First-principles data

Q: What does r2SCAN+DMFT at 600 K give for Ni2LaSrO6 (Fm-3m) (double counting: following, bands: r2scan, kelvin: 600)?
A: The relative change in resistivity for a tenfold reduction in the assumed scattering rate is 62 %.

Task: estimate the r²SCAN result for NpTlO4 (P21/c).
Answer: E_f -2.3 eV/atom

Q: What does r²SCAN give for SrGe3Si4 (Cm)?
A: The shear modulus G is 44 GPa and the Young's modulus (Y) is 108 GPa.

Task: estimate the r2SCAN with the coupling to phonons result for HoB12 (Fm-3m).
Answer: γ (r2SCAN) 2.89 mJ/(mol K²)

Q: What does r²SCAN give for Mn2FeB4 (Immm)?
A: The volumetric mass density is 6.04 g/cc, the E_hull (compound itself excluded from the hull) is 87 meV atom⁻¹, the E_coh per atom is 5.39 eV/atom and the total density of states (TDOS) at EF is 0.34 per eV per atom.

Task: estimate the HSE result for GaZnPS (P3m1).
Answer: HSE06 conduction-band complexity factor 14.5, effective mass m* of electrons along the axis of smallest mass from the HSE06 hybrid functional 0.25 m_e, me* (HSE06, heaviest direction) 24.74 m_e, smallest HSE06 direct gap between the first and second conduction bands near the band edge 0.31 eV, assured Nv*K* for electrons (HSE06) 2.5 and assured HSE06 electron DOS effective mass 0.49 m_e

Q: What does r²SCAN give for Li4Zr5N7 (P-3m1)?
A: The K0 is 176 GPa.

Task: estimate the r²SCAN result for VBO4 (I-4).
Answer: volumetric mass density 2.49 g/cc, E_hull (compound itself excluded from the hull) 16 meV atom⁻¹ and E_coh per atom 6.16 eV/atom

Q: What does r2SCAN+U give for Mg2Ni3O8 (P63mc)?
A: The shear modulus G is 68 GPa and the Young's modulus (Y) is 178 GPa.

Q: What does r²SCAN give for Ni4Na3K3O8 (P1)?
A: The E_f is -1.4 eV/atom.

Task: estimate the r²SCAN result for Ti2ScN3 (P-3m1).
Answer: volumetric mass density 5.05 g/cc, E_hull (compound itself excluded from the hull) 0 meV atom⁻¹, E_coh per atom 6.65 eV/atom and total density of states (TDOS) at EF 0.33 per eV per atom

Task: estimate the r2SCAN+rVV10 result for MoNaIO6 (P21212).
Answer: volume 14 Å³/atom

Task: estimate the r²SCAN result for matlockite-type PbBrF.
Answer: r2SCAN electronic dielectric constant 4.80

Q: What does r²SCAN give for GaCo4Fe (C2/m)?
A: The percentage of the positive CTE contribution offset by negative-Grüneisen modes at room temperature (r2SCAN) is 0.00 %, the r2SCAN full-QHA average linear CTE at room temperature is 10.2 10⁻⁶/K and the thermal stress σth per kelvin on Si (α from r2SCAN) is 2.23 MPa/K.

Q: What does r²SCAN give for BeIr (P-6m2)?
A: The volumetric mass density is 14.70 g/cc, the E_hull (compound itself excluded from the hull) is 118 meV atom⁻¹, the E_coh per atom is 5.93 eV/atom and the total density of states (TDOS) at EF is 0.28 per eV per atom.

Task: estimate the r2SCAN+U result for CoAuO2 (P63/mmc).
Answer: volume 11 Å³/atom

Task: estimate the r²SCAN result for Ru3VC (Pm-3m).
Answer: K0 277 GPa

Task: estimate the r2SCAN+rVV10 result for PbSe4 (P1).
Answer: volume 29 Å³/atom

Q: What does HSE give for Ta2Mn3O8 (I41/a)?
A: The calculated smallest direct gap is 3.73 eV.

Task: estimate the DD-r2SCANH with spin-orbit coupling result for SnSiO4 (Cmcm).
Answer: calculated band gap Eg 5.4 eV

Q: What does HSE give for MnSeO4 (Cmcm)?
A: The volume is 13 Å³/atom.
Experiment gives MnSeO4 (Pnma) a volume of 13.39 Å³/atom (diffraction).

Q: What does GGA-PBEsol give for Pb5GaIn4 (P4/mmm)?
A: The shear modulus G is 8 GPa and the Young's modulus (Y) is 22 GPa.

Q: What does HSE give for LiLuPt2Be8 (R3m)?
A: The calculated smallest direct gap is 1.11 eV.

Q: What does r2SCANh give for ZnCd2HgSb4 (P21)?
A: The volume is 28 Å³/atom.

Task: estimate the PBEsol, from the optical spectrum result for TiVSi4 (F222) (wavelength: 250, thickness: 10).
Answer: free-carrier plasma energy 3.83 eV

Q: What does TASK give for Y3PN4 (R3m)?
A: The calculated energy difference ΔEg between the smallest direct and fundamental band gaps in TASK is 0.59 eV.

Q: What does a device simulation on DFT inputs give for IrRhSe3 (R-3) (wavelength: 980, thickness: 1500, diameter: 20, bias: 2, gap: HSE06, bands: hse06, electron mobility: 90, hole mobility: 480) (remark: with an input set by hand)?
A: The μe in the photodiode is 90.0 cm²/Vs and the μh (photodiode) is 480.0 cm²/Vs.

Q: What does r2SCAN+rVV10 give for Ga6W11Te6S22 (P-6)?
A: The volumetric mass density is 6.69 g/cc, the E_hull (compound itself excluded from the hull) is 93 meV atom⁻¹ and the E_coh per atom is 4.97 eV/atom.

Q: What does G0W0 from r2SCAN (with r2SCAN's spin-orbit coupling added) give for Sc2TeS2 (Immm)?
A: The minimum vertical band gap from one-shot GW with spin-orbit coupling is 2.35 eV and the calculated G₀W₀+SOC gap difference Eg(direct) − Eg(fundamental) is 0.44 eV.

Task: estimate the r2SCAN with the coupling to phonons result for CdPt4PdRa4 (C2/m).
Answer: γ (r2SCAN) 5.35 mJ/(mol K²)

Q: What does phonons at Γ and the response to a field (r2SCAN) give for InAuZn2Te4 (I-4)?
A: The total (electronic + ionic) dielectric constant passed to AMSET is 13.8 and the effective polar optical phonon energy is 18 meV.

Q: What does r2SCAN+rVV10 give for the (0001) surface of SnPd3Cs2Se6 (R-3m)?
A: The surface energy is 0.2 J/m².